formula, symmetry, theory, atomic volume [A^3/atom], lab value
sodium germanate (Na2GeO3), "Cmc21, orthorhombic", SevenNet-l3i5 (machine-learned potential), 14.4, volume 13.83 Å³/atom (diffraction)